DFT results

beta-NiAs2, +3.6% [010] uniaxial strain by PET-OMat-S (machine-learned potential) => lowest optical phonon at the zone centre (negative if imaginary) 117.3 cm⁻¹
B2 AlPt in Pm-3m, cubic by WC (remark: without LO-TO splitting) => highest zone-center phonon 220 cm-1
MoGeSi in I4mm, tetragonal, +1% biaxial strain parallel to (001) by PET-MAD-S 1.6 (machine-learned potential) => volume 14.4 Å³/atom
VFe3N in P4/mmm, -1.5% biaxial strain in the (110) plane, other dimensions held by GGA-PBEsol (remark: doubtful) => mean distance to the nearest neighbour 1.978 Å, shortest distance from V to its first shell of neighbours 1.888 Å, longest distance from V to its first shell of neighbours 1.888 Å
Al2CuTa in I4/mmm, tetragonal by GGA-PBE => density of states within about 0.2 eV of the Fermi level 1.092 states/eV per atom, mean Fermi velocity 2.765 10⁵ m/s
cubic BaZrO3 in Pm-3m, +1.5% biaxial strain in the (001) plane by GGA-PBE (remark: without LO-TO splitting) => highest zone-center phonon 477 cm-1 [measured: unstrained BaZrO3 (cubic perovskite, Pm-3m): highest zone-centre phonon = 516 cm⁻¹ (single crystal, infrared reflectivity with Kramers-Kronig analysis)]
Al2BP3 in P3m1, trigonal by GGA-PBEsol => hole mass (harmonic mean over directions) 0.340 m_e
AlCuCaLi in F-43m, cubic by GGA-PBEsol => density of states within about 0.2 eV of the Fermi level 0.606 states/eV per atom, mean Fermi velocity 4.166 10⁵ m/s
HfZnLa2O6 in Fm-3m, cubic, with the lattice vectors of La2ZnTiO6 by GGA-PBEsol => mean distance to the nearest neighbour 2.105 Å, mean distance from the Hf site to its 6 nearest neighbours 1.975 Å
SiC in P-6m2, hexagonal by GGA-PBEsol => density 3.699 g/cm³, mean distance to the nearest neighbour 2.084 Å, lattice constant a 2.848 Å, lattice constant c 2.562 Å, shortest distance from Si to another atom 2.084 Å [measured: SiC (hexagonal or cubic): density = 3.217 g/cm³]
TaTi2N3 in Cm by GGA-PBEsol => calculated band gap 0.00 eV
Al2GaB2N5 in Cm, monoclinic by SevenNet-l3i5 (machine-learned potential) => volume 8.8 Å³/atom
marcasite FeS2 in Pnnm, orthorhombic, +1% biaxial strain parallel to (001) by r²SCAN => electron effective mass 1.55 m_e
2H-SnS2, uniaxial [1-100] strain of +2%, laterally clamped by HSE => calculated band gap 1.83 eV [measured: unstrained SnS2 (CdI2 type, P-3m1): band gap = 2.21 eV (single crystal, 300 K, indirect, allowed transitions, optical absorption)]
Sr4SSe3 in R-3m, rhombohedral, -0.5% [11-20] uniaxial strain by PET-OMat-S (machine-learned potential) => volume 30.3 Å³/atom
Zn2Na2O3 in P21/c, monoclinic, -1.2% biaxial strain parallel to (100) by mBJ => electron effective mass 0.43 m_e
NbS2 in P-3m1, on the lattice of PtS2 by PBE+D3(BJ) => bulk modulus 95 GPa [measured: unstrained NbS2 (phase not stated): bulk modulus = 57 GPa]
ZrHf3O8 in P-42m, tetragonal, (001) in-plane biaxial strain of +2.4%, no out-of-plane cell relaxation by HSE06@PBE => calculated band gap 5.99 eV
HfPbO3 in P4mm, tetragonal by r²SCAN => formation energy -2.88 eV/atom
Nb3TaAs2P2 in Cm, monoclinic, -1.6% [010] uniaxial strain by GGA-PBE => lowest optical phonon at the zone centre (negative if imaginary) 125.8 cm⁻¹
Ga2TeSe, sheet by GLLB-SC => calculated smallest direct gap 2.163 eV
SnGeTe2 in R-3m, rhombohedral, +1.6% biaxial strain parallel to (0001) by r²SCAN => strain normal to the (0001) plane -1.295 %
WV2Ge6 in C222, orthorhombic by GGA-PBE => density of states within about 0.2 eV of the Fermi level 0.512 states/eV per atom
PbSiGe2 in P3m1, trigonal by r²SCAN => density of states within about 0.4 eV of the Fermi level 0.139 states/eV per atom